First-principles data

formula & space group & case & theory & result & measured \\
\hline
SnCdO3 & Cmcm & - & N12 & lowest optical-branch frequency at the BZ center (negative for an imaginary mode) 69.95 cm-1 & - \\
SnCaN2O8 & C2/m & - & HSE06 & lowest optical-branch frequency at the BZ center (negative for an imaginary mode) -118.6 cm-1 & - \\
CuPtTiMg & F-43m & - & HSE12s & lowest optical-branch frequency at the BZ center (negative for an imaginary mode) 90.06 cm-1 & - \\
InSc2YN & P4/mmm & uniaxially strained by -0.75% along [110] & HSE06 & lowest optical-branch frequency at the BZ center (negative for an imaginary mode) 113.9 cm-1 & - \\
Zn2Mg2S3Se & P3m1 & - & PET-OMat-S (machine-learned potential) & lowest optical-branch frequency at the BZ center (negative for an imaginary mode) 41.04 cm-1 & - \\
As2SSe2 & R-3m & +3% (0001) biaxial strain & CHGNet 0.3.0+D3(BJ) (machine-learned potential) & lowest optical-branch frequency at the BZ center (negative for an imaginary mode) -127.1 cm-1 & - \\
Al2Ga3P2Sb3 & R3m & [11-20]–[1-100] shear strain: +6.75% & r2SCAN & lowest optical-branch frequency at the BZ center (negative for an imaginary mode) 37.21 cm-1 & - \\
rock-salt SrO & Fm-3m & -2.4% uniaxial strain along [111], other dimensions held & PBEsol & lowest optical-branch frequency at the BZ center (negative for an imaginary mode) 218.4 cm-1; average high-frequency dielectric constant 3.901; long-wavelength index of refraction (isotropic average) 1.975; optical birefringence (extraordinary minus ordinary) -0.009 & unstrained SrO (Fm-3m): electronic permittivity = 3.46; unstrained SrO (rock-salt, Fm-3m): refractive index = 1.87 (at 589 nm) \\
Al3InP3Sb & Pmm2 & +1.5% (001) biaxial strain & HSE06 & lowest optical-branch frequency at the BZ center (negative for an imaginary mode) 68.44 cm-1 & - \\
ZrNbAs & I4/mmm & +0.8% biaxial strain in the (001) plane & HISS & lowest optical-branch frequency at the BZ center (negative for an imaginary mode) 117.5 cm-1 & - \\
Al4W2Sc & I4/mmm & - & PBEsol & lowest optical-branch frequency at the BZ center (negative for an imaginary mode) 122.1 cm-1; phonon contribution to the basal-plane electrical resistivity at 300 K 16.61 micro-ohm cm; phonon-limited electrical resistivity ρc at 300 K 30.87 micro-ohm cm; λ 0.256; mean free path le of conduction electrons at 300 K 8.491 nm & - \\
palmierite-type V2Ba3O8 & - & - & PBEsol & lowest optical-branch frequency at the BZ center (negative for an imaginary mode) 29.16 cm-1; average high-frequency dielectric constant 4.032; long-wavelength index of refraction (isotropic average) 2.008; optical birefringence (extraordinary minus ordinary) 0.013 & - \\
ZnSiN2 & R-3m & - & PBEsol & lowest optical-branch frequency at the BZ center (negative for an imaginary mode) 96.58 cm-1; average high-frequency dielectric constant 6.781; direction-averaged lattice contribution to the thermal conductivity at 300 K 12.90 W/(m K); phonon thermal conductivity perpendicular to the c-axis at 300 K 16.62 W/(m K); orientation-averaged phonon thermal conductivity at 300 K for isotopically pure material 13.20 W/(m K); long-wavelength index of refraction (isotropic average) 2.604 & ZnSiN2 (Pna21): refractive index = 2.205 (film, at 676.4 nm, along c, TE max guided mode, assumed to be n_z) \\
B19 RhMo & - & uniaxially strained by -1.2% along [010] & HSE06 & lowest optical-branch frequency at the BZ center (negative for an imaginary mode) -84.01 cm-1 & - \\
InIrHfMg & F-43m & - & PBEsol & lowest optical-branch frequency at the BZ center (negative for an imaginary mode) 125.0 cm-1; optical birefringence (extraordinary minus ordinary) 0.000 & - \\
SnZrSSe3 & P3m1 & under 0.5 GPa pressure & r²SCAN+D3(BJ) & lowest optical-branch frequency at the BZ center (negative for an imaginary mode) 25.26 cm-1 & - \\